Computed values

crystal  space group  system  functional  remark  result  experimental value
Sn2GeSi  Pm  -  MACE-MPA-0 (machine-learned potential)  -  isotropic shear modulus μ (Hill approximation) 19.98 GPa; Young's modulus (Voigt–Reuss–Hill average) 53.13 GPa; isotropic Poisson ratio (VRH) 0.329; theoretical Vickers hardness (H_v, empirical model) 3.018 GPa; longitudinal sound velocity v_l (polycrystalline) 3.971 km s⁻¹; speed of sound (shear waves, polycrystal) 2.003 km s⁻¹  -
Co2FeAl  Fm-3m  -  EAM (force field)  -  atomic volume 12 Å^3/atom  -
BaO6PbZr2  Pmm2  uniaxially strained by -2.4% along [100]  PET-OMat-S (machine-learned potential)  -  atomic volume 15 Å^3/atom  -
Ta2O5 (ditantalum pentoxide)  Cmmm  -0.5% equibiaxial strain in (100)  r2SCAN+rVV10  doubtful  CBM effective mass 0.42 mₑ  -
LaScSi  I4/mmm  -  PBE  -  DOS near E_F (about ±0.2 eV) 1.280 states/eV per atom  -
FeMnNiPt  P4mm  -1.5% equibiaxial strain in (100)  LDA  -  c 6.869 Å; density ρ 13.02 g/cm³; mean NN distance 2.458 Å; shortest Fe–X distance (X in the first shell) 2.403 Å; maximum first-shell Fe–neighbour separation r_max 2.636 Å; (100) out-of-plane strain 1.083 %  -
Fe2Pt3PdNi2  Pmm2  -  EAM (force field)  -  atomic volume 13 Å^3/atom  -
Fe2O6SrTi  R3  -  MACE-MPA-0 (machine-learned potential)  -  elastic constant C44 46.84 GPa; isotropic Poisson ratio (VRH) 0.335; longitudinal sound velocity v_l (polycrystalline) 6.905 km s⁻¹; speed of sound (shear waves, polycrystal) 3.442 km s⁻¹; θ_D from elastic constants 505.1 K  -
Sb2STe2  R3m  -  r2SCAN+rVV10  -  lowest optical phonon frequency at Γ (imaginary shown as negative) 29.87 cm-1  -
ordered Cd0.5Zn0.5Se0.5Te0.5  R3m  -  PET-OMat-S (machine-learned potential)  -  atomic volume 30 Å^3/atom  -
ordered In0.8Al0.2P0.6Sb0.4  Cm  -  LAK  doubtful: it includes the strain energy of another functional's geometry  formation energy per atom -0.4 eV atom⁻¹  -
double perovskite Ca2O6SiTi  -  -  rigid-ion Morse (force field)  -  atomic volume 10 Å^3/atom  volume 10.17 Å³/atom (diffraction)
B2 RhSc  Pm-3m  -  PBEsol  -  bulk elastic modulus 154 GPa  -
ordered Ge0.25Si0.75  P21/m  -  PBEsol  without LO-TO splitting  highest-frequency Γ mode without LO–TO splitting 495 cm-1  Ge0.25Si0.75 (diamond-type random alloy, Fd-3m): highest zone-centre phonon 502 cm⁻¹ (film, 300 K, Raman scattering)
BaGa2Li2  I4/mmm  -  PBE  -  lowest optical phonon frequency at Γ (imaginary shown as negative) 79.11 cm-1  -
GeSi11  P3m1  -  GFN1-xTB (tight binding)  -  computed bandgap 0.4 eV  -
WSiC2  P-4m2  -  PET-MAD-S 1.6 (machine-learned potential)  -  lowest optical phonon frequency at Γ (imaginary shown as negative) 205.3 cm-1  -
Co7Mn  Cmm2  uniaxially strained by +2% along [100]  r2SCAN  -  magnetization M 2.0 μB per atom  -
ordered Ga0.5Al0.5P0.5Sb0.5  R3m  -  PBE  -  DOS near E_F (about ±0.2 eV) 0.030 states/eV per atom  -
AgBiK2  Cmcm  uniaxially strained by +0.75% along [100]  GLLB-SC  -  CBM effective mass 0.21 mₑ  -
AlHf2Zr  Pmm2  -1.6% equibiaxial strain in (010)  PBE  -  DOS near E_F (about ±0.2 eV) 0.859 states/eV per atom; ⟨v_F⟩ 2.639 10⁵ m/s; strain energy 5.898 meV per atom; ⟨σ_∥⟩ (tension positive) -2.896 GPa  -
Bi2Te3-type In2Te3  R-3m  +2.4% biaxial strain in the (0001) plane, other dimensions held  PBE+D3(BJ)  -  DOS near E_F (about ±0.2 eV) 0.283 states/eV per atom; strain energy 10.93 meV per atom; ⟨σ_∥⟩ (tension positive) 2.301 GPa  -
AlAsGaN  Pm  -  PET-OMat-S (machine-learned potential)  -  lowest optical phonon frequency at Γ (imaginary shown as negative) 51.88 cm-1  -
CoRu2Sn  Pm-3m  -  PBEsol  -  density ρ 11.08 g/cm³; mean NN distance 2.591 Å; lattice constant a 6.107 Å  -
CaF2-type nickel disilicide  -  uniaxially strained by -2.25% along [110]  PBE  -  density ρ 4.761 g/cm³; mean NN distance 2.346 Å; shortest Si–X distance (X in the first shell) 2.346 Å; maximum first-shell Si–neighbour separation r_max 2.359 Å; average transverse strain 0.817 %  unstrained NiSi2 (cubic, Fm-3m): density 4.89 g/cm³
MoO6Te  P4/mmm  at 2.5 GPa  PBEsol  -  atomic volume 13 Å^3/atom  -
NaBiTi2O6 (BNT)  P4mm  at 4 GPa  LDA  doubtful  direction-averaged hole mass m_h (harmonic mean) 1.519 mₑ  -
SrAl2TiO6  I-42m  -  rigid-ion Morse (force field)  doubtful: it relaxed to a cell whose proportions differ from the given one's by over 8%  atomic volume 11 Å^3/atom  -
MoReS4  P-6m2  at 2 GPa  PBE+D3(BJ)  -  atomic volume 16 Å^3/atom  -
1T-hafnium(IV) sulfide  P-3m1  -  PBE+D3(BJ)  -  atomic volume 22 Å^3/atom  -
C3HfNbTa  P3m1  -  rev-vdW-DF2  -  atomic volume 11 Å^3/atom  -
BaCuCoAs2  F222  -  LDA  -  formation energy per atom -0.5 eV atom⁻¹  -